Cu1 I1 O1 (Pna21)
functional: rVV10
ΔH_f: -0.49 eV/atom

SrCu4Ge3 (P4/mmm)
functional: DFT (PBEsol)
calculated band-gap energy: 0.00 eV

Ba2 O6 Y1 Zr1 (C2/m), at 10 GPa
functional: r2SCAN meta-GGA
volume per atom: 14.8 Å³/atom

CaRuIn (Pnma)
functional: MACE-MPA-0 (machine-learned potential)
remark: without LO-TO splitting
maximum zone-center phonon frequency (no LO-TO splitting): 177 1/cm

S3 Sb2, two-dimensional structure, +1.6% uniaxial strain along a shortest lattice vector, other dimensions held
functional: HSE06@PBE
calculated band-gap energy: 1.91 eV

Cu2 Hg1 Se2 Si1 Te2 (Ama2)
functional: PET-MAD-S 1.6 (machine-learned potential)
volume per atom: 25.4 Å³/atom

orthorhombic InVO4
functional: PET-OMat-S (machine-learned potential)
volume per atom: 14.4 Å³/atom
lab value: volume = 13.53 Å³/atom (diffraction)

MgZn6S6Se (R3m)
functional: EV93
electron effective mass: 0.22 m_0

Co10 Nb1 W1 (P312), at 3 GPa
functional: r2SCAN meta-GGA
DOS within ~0.4 eV of E_F: 1.004 states/eV per atom
spin polarization near the Fermi level: -56.25 %
maximum local spin moment: 1.616 μ_B

WV2O6 (C2)
functional: r2SCAN meta-GGA
remark: not the ground state; doubtful: it includes the strain energy of another functional's geometry
ΔH_f: -2.26 eV/atom

Mo3VS8 (P-6m2), -1.5% biaxial strain in the (0001) plane
functional: rev-vdW-DF2+SOC
magnetic moment: 0.05 μB per atom

Pd10 Ti1 V1 (C2/m)
functional: BEEF-vdW
magnetic moment: 0.10 μB per atom

Ag2 Si1 Te3 (Imm2)
functional: HSE06 hybrid DFT
lowest Γ-point phonon frequency excluding acoustic modes (imaginary reported as negative): 21.95 1/cm

In2 O4 Sr1 (Ama2), +0.75% biaxial strain in the (001) plane
functional: PET-OMAD-S+D3(BJ) (machine-learned potential)
strain energy: 0.669 meV per atom
average of the two in-plane principal stresses (tension taken as positive): 0.823 GPa

WMo2NbO8 (P2/m)
functional: PET-MAD-S 1.6 (machine-learned potential)
G_H: 116.9 GPa
isotropic Young's modulus in the Voigt–Reuss–Hill (VRH) scheme: 304.6 GPa
Poisson's ratio (Hill): 0.303
longitudinal sound velocity v_l (polycrystalline): 7.485 km/s
S-wave velocity of the polycrystalline material: 3.977 km/s
Θ_D (elastic): 591.8 K

L12 Fe3Al (Pm-3m)
functional: DFT-LDA
magnetic moment: 1.56 μB per atom
lab value: Fe3Al (Fm-3m): saturation moment per atom = 1.3 μB

Ga1 In1 O3 (Cmc21), +1% biaxial strain in the (010) plane
functional: SevenNet-l3i5+D3(BJ) (machine-learned potential)
strain energy: 1.861 meV per atom
average of the two in-plane principal stresses (tension taken as positive): 2.323 GPa

B4 Cr1 W3 (Imm2)
functional: LAK
DOS within ~0.2 eV of E_F: 0.374 states/eV per atom

ordered Sn0.5Si1.5O3 (R3), R3 order with 50% unlike pairs
functional: r²SCAN+rVV10
volume per atom: 12.3 Å³/atom

Rb1 Se2 Yb1 (R-3m)
functional: r2SCAN meta-GGA
remark: doubtful: two programs disagree under PBEsol
volume per atom: 29.6 Å³/atom

Ba1 Ca2 Sn4 (Immm)
functional: PBEsol+SOC
DOS within ~0.2 eV of E_F: 0.475 states/eV per atom

MnIr2Al4 (R-3m)
functional: MACE-MPA-0 (machine-learned potential)
lowest Γ-point phonon frequency excluding acoustic modes (imaginary reported as negative): 78.92 1/cm

At1 Nd1 O1 (P4/nmm)
functional: rVV10
maximum local spin moment: 2.885 μ_B

NaCd2InS4 (Pmm2)
functional: r2SCAN meta-GGA
median optical excitation energy: 6.058 eV
energy difference ΔE with respect to the I-42m ordered configuration: 51.39 meV per atom